Calculated properties

Ni8GeSi7 in Cm / PBE / cell parameter a: 11.30 Å / lattice parameter b: 6.720 Å / length of lattice vector c: 5.228 Å / crystal density: 6.178 g/cm³ / nearest-neighbor distance averaged over all atoms: 2.296 Å / angle β between the conventional lattice vectors a and c: 90.06 deg
HfRhGe in P-62m / r2SCAN / cell parameter a: 6.570 Å / length of lattice vector c: 3.913 Å / crystal density: 12.06 g/cm³ / nearest-neighbor distance averaged over all atoms: 2.603 Å / distance from hafnium to the closest atom in its first coordination shell: 2.768 Å / longest Hf bond length in the first coordination shell: 3.391 Å [experiment: a = 6.591, c = 3.882 Å (X-ray powder diffraction)]
C15 Pt2Na, 2.5 GPa / PBEsol / cell parameter a: 7.433 Å / crystal density: 13.36 g/cm³ / nearest-neighbor distance averaged over all atoms: 2.779 Å [experiment: Pt2Na (C15 Cu2Mg type, Fd-3m) at ambient pressure: a = 7.48 Å]
GeSi2O6 in C222, no. 21, (010) plane strained biaxially by +0.8% / PBEsol / cell parameter a: 5.213 Å / lattice parameter b: 8.991 Å / length of lattice vector c: 5.741 Å / crystal density: 2.775 g/cm³ / nearest-neighbor distance averaged over all atoms: 1.643 Å / distance from silicon to the closest atom in its first coordination shell: 1.627 Å
TiTaO4 in Cmmm, at 7.5 GPa / PBEsol / cell parameter a: 6.562 Å / lattice parameter b: 6.682 Å / length of lattice vector c: 2.952 Å / crystal density: 7.514 g/cm³ / nearest-neighbor distance averaged over all atoms: 1.972 Å / distance from oxygen to the closest atom in its first coordination shell: 1.968 Å
PdCoFe2 in P4/mmm, no. 123, (001) plane strained biaxially by -0.5% / PBEsol / cell parameter a: 2.688 Å / length of lattice vector c: 6.732 Å / crystal density: 9.457 g/cm³ / nearest-neighbor distance averaged over all atoms: 2.486 Å / distance from cobalt to the closest atom in its first coordination shell: 2.430 Å / longest Co bond length in the first coordination shell: 2.688 Å
Bi2TeSe in P3m1 / PBE+D3(BJ) / cell parameter a: 4.323 Å / length of lattice vector c: 23.14 Å / crystal density: 8.307 g/cm³ / nearest-neighbor distance averaged over all atoms: 3.017 Å / distance from bismuth to the closest atom in its first coordination shell: 2.902 Å / longest Bi bond length in the first coordination shell: 3.367 Å
NbCoCu in Imma, -2.4% uniaxial strain along [001] / PBEsol / cell parameter a: 4.744 Å / lattice parameter b: 4.860 Å / length of lattice vector c: 6.593 Å / crystal density: 9.412 g/cm³ / nearest-neighbor distance averaged over all atoms: 2.486 Å / distance from copper to the closest atom in its first coordination shell: 2.366 Å
ordered ZnGa1.5Al0.5O4 in R-3m, no. 166 / PBEsol / cell parameter a: 5.877 Å / length of lattice vector c: 14.28 Å / crystal density: 5.770 g/cm³ / nearest-neighbor distance averaged over all atoms: 1.952 Å / distance from zinc to the closest atom in its first coordination shell: 1.963 Å / longest Zn bond length in the first coordination shell: 1.971 Å
CdBrI, two-dimensional crystal / PBEsol / cell parameter a: 4.106 Å / nearest-neighbor distance averaged over all atoms: 2.854 Å / geometric thickness (center to center of the outermost atoms): 3.256 Å / distance from iodine to the closest atom in its first coordination shell: 2.948 Å / longest I bond length in the first coordination shell: 2.948 Å
Al2AgCo in P4/mmm, no. 123, 6 GPa / PBEsol / cell parameter a: 2.823 Å / length of lattice vector c: 6.561 Å / crystal density: 7.010 g/cm³ / nearest-neighbor distance averaged over all atoms: 2.509 Å / avg. NN distance at the Ag site (8 neighbors): 2.757 Å
TaNb2CN2 in P-6m2, +1.5% biaxial strain in the (0001) plane / PBEsol / cell parameter a: 3.006 Å / length of lattice vector c: 8.519 Å / crystal density: 10.13 g/cm³ / nearest-neighbor distance averaged over all atoms: 2.225 Å / distance from nitrogen to the closest atom in its first coordination shell: 2.217 Å / longest N bond length in the first coordination shell: 2.277 Å
Y3BAs4 in P3m1, at 8 GPa / PBE / cell parameter a: 4.567 Å / length of lattice vector c: 11.16 Å / crystal density: 4.754 g/cm³ / nearest-neighbor distance averaged over all atoms: 2.492 Å / avg. NN distance at the B site (5 neighbors): 2.710 Å
ordered Sn0.3Si0.7 in R3m, no. 160 / PBEsol / cell parameter a: 4.077 Å / length of lattice vector c: 50.03 Å / crystal density: 3.824 g/cm³ / nearest-neighbor distance averaged over all atoms: 2.414 Å / distance from tin to the closest atom in its first coordination shell: 2.538 Å / longest Sn bond length in the first coordination shell: 2.807 Å
GeSiN2O in Cc, no. 9, (010) plane strained biaxially by +3% / PBEsol / cell parameter a: 9.423 Å / lattice parameter b: 5.576 Å / length of lattice vector c: 5.141 Å / crystal density: 3.560 g/cm³ / nearest-neighbor distance averaged over all atoms: 1.712 Å / distance from silicon to the closest atom in its first coordination shell: 1.641 Å
Ni2PtFe in Pmma, no. 51, ε_[100] = +1.2%, uniaxial / PBEsol / cell parameter a: 5.298 Å / lattice parameter b: 3.519 Å / length of lattice vector c: 5.157 Å / crystal density: 12.72 g/cm³ / nearest-neighbor distance averaged over all atoms: 2.463 Å / distance from iron to the closest atom in its first coordination shell: 2.388 Å